| Formula | Symmetry | System | Theory | Remark | Result | experimental value |
|---|---|---|---|---|---|---|
| CNNbZr | R3m | +2% (0001) biaxial strain | PBE | - | electronic density of states near the Fermi level (within about 0.2 eV) 0.360 states/eV per atom; average electron speed at the Fermi level 6.348 10⁵ m/s; strain energy 14.07 meV atom⁻¹; average of the two in-plane principal stresses (tension taken as positive) 9.577 GPa | - |
| AsIn6P5 | C222 | -0.8% (001) biaxial strain | r2SCAN | - | calculated lowest direct band-gap energy E_dir 0.873 eV | - |
| N8Si3Zr3 | C2 | - | PBEsol | - | mass density 4.740 g cm⁻³; mean nearest-neighbor separation 1.801 Å; a-axis lattice constant 9.277 Å; lattice parameter b 7.360 Å; unit-cell edge length c 6.654 Å; β angle of the conventional unit cell 133.5 ° | - |
| MgGeSn4O6 | P4mm | at 3 GPa | rev-vdW-DF2 | - | calculated lowest direct band-gap energy E_dir 1.310 eV | - |
| Al2CuTi | Imm2 | under uniaxial strain of +3% in the [010] direction | PBEsol | - | electronic density of states near the Fermi level (within about 0.2 eV) 0.839 states/eV per atom; average electron speed at the Fermi level 3.513 10⁵ m/s; strain energy 7.772 meV atom⁻¹; σ (uniaxial, tension positive) 5.565 GPa | - |
| CNZr2 | Pnma | - | LDA | doubtful: it includes the strain energy of another functional's geometry | energy relative to the Pm ordering 9.340 meV atom⁻¹ | - |
| GaIn3SSe3 | P3m1 | +3% (0001) biaxial strain | r²SCAN+rVV10 | - | min. optical phonon freq. at Γ (imag. as negative) 20.63 1/cm | - |
| GaInO3 | Cm | (100) in-plane biaxial strain of +3%, no out-of-plane cell relaxation | PBE | - | electron effective mass 0.13 mₑ | - |
| CrN | I4/mmm | at 10 GPa | r2SCAN | doubtful | electronic density of states near the Fermi level (within about 0.4 eV) 0.152 states/eV per atom | - |
| GaLi3SrTe4 | P-43m | - | PBEsol | - | bulk modulus 32 GPa | - |
| N5Nb3Ta2 | Amm2 | - | r2SCAN | doubtful: it includes the strain energy of another functional's geometry | formation energy from the elements -1.37 eV atom⁻¹ | - |
| CdSSeSn | R3m | - | PBEsol | - | mass density 4.731 g cm⁻³; mean nearest-neighbor separation 2.635 Å; a-axis lattice constant 4.109 Å; unit-cell edge length c 24.64 Å; average of the 4 shortest interatomic distances from the Sn site 2.903 Å | - |
| Pb3Se4Zn | P3m1 | - | PBE | - | electron effective mass 0.45 mₑ | - |
| Sn2STe | Pm | +1.5% biaxial strain in the (010) plane | PBEsol | - | longest S–neighbour distance in the first coordination sphere 2.720 Å; lattice strain perpendicular to the (010) planes -0.949 % | - |
| MgSc4Se8Zn | F-43m | - | LDA | - | calculated lowest direct band-gap energy E_dir 0.330 eV | - |
| β-MoSi2 | P6_222 | - | LDA | - | V/N 13.0 Å3/atom | MoSi2 (I4/mmm): volume 13.42 Å³/atom (diffraction) |